Simulation summary

[LDA] (001)-oriented CoRu3 surface (C2/m, no. 12), t_film = 4.6 Å: calculated band gap = 0.00 eV
[MACE-MPA-0 (machine-learned potential)] Os2CsO6 (I41/amd, no. 141), substitutional H impurity at the O site, 1 out of 24: substitution energy = 2.19 eV
[LDA] TaPbSeS (P31m): energy of formation = -0.87 eV per atom
[PBE+D3(BJ)] TaAsBr (R3m, no. 160): lattice constant a = 3.443 Å, lattice constant c = 18.90 Å, density = 8.621 g/cm³, mean distance to the nearest neighbour = 2.601 Å, mean spacing of the layers = 6.301 Å
[GGA-PBE] (111)-oriented L12 Fe3Al surface, t_film = 6.2 Å (remark: doubtful: it includes the strain energy of another functional's geometry): surface energy = 2.07 J/m²
[GGA-PBE] Pt3Ti3Ge2Si (I-4m2, no. 119): elastic constant C13 = 129.4 GPa, elastic constant C33 = 209.9 GPa, elastic constant C44 = 82.70 GPa
[GGA-PBEsol] ordered Hf0.5Zr0.5N (P4/mmm, no. 123), substitutional B impurity at the N site (next to 2 Hf and 4 Zr), 1 out of 16 (remark: doubtful): substitution energy = 2.40 eV
[B3PW91] zinc-blende copper monochloride (F-43m, no. 216): calculated band gap = 2.01 eV [expt.: optical gap 3.2 eV (Z3 exciton absorption)]
[GGA-PBE] ScBSe3 (I-4m2), under -1.5% of biaxial strain in the (001) plane (on the ordered crystal's own axes): lattice constant a = 3.570 Å, lattice constant c = 15.88 Å
[PW91] MgLi11 (P-6m2, no. 187), neutral Mg vacancy defect, 48-site supercell: density of states within about 0.4 eV of the Fermi level = 0.462 states/eV per atom
[PBE+D3(BJ)] ReMoS2Se2 (Cm, no. 8), free-standing 2D crystal, thickness of 2 layers (remark: doubtful): work function = 4.53 eV
[vdW-DF-C09] AlScY2O6 (R-3, no. 148): hole mass (harmonic mean over directions) = 0.940 m_e
[GGA-PBE] CrAs (Pnma), (010) surface, 5.4 Å film: calculated band gap = 0.00 eV [expt.: bulk CrAs (MnP type, Pnma): band gap 0 eV (a metal, no gap)]
[GGA-PBE] (110)-oriented half-Heusler ZnNiSb surface, t_film = 4.1 Å (remark: doubtful): density of states within about 0.2 eV of the Fermi level = 0.669 states/eV per atom
[LDA] GeSiCSn (R3m, no. 160), neutral Sn vacancy defect, 28 atoms per supercell, pure elements as reference (remark: doubtful: it includes the strain energy of another functional's geometry): defect formation energy = 3.96 eV
[PET-OMat-S (machine-learned potential)] (11-20)-oriented AlGaScN3 surface (P3m1, no. 156), t_film = 6.1 Å: surface energy = 1.96 J/m²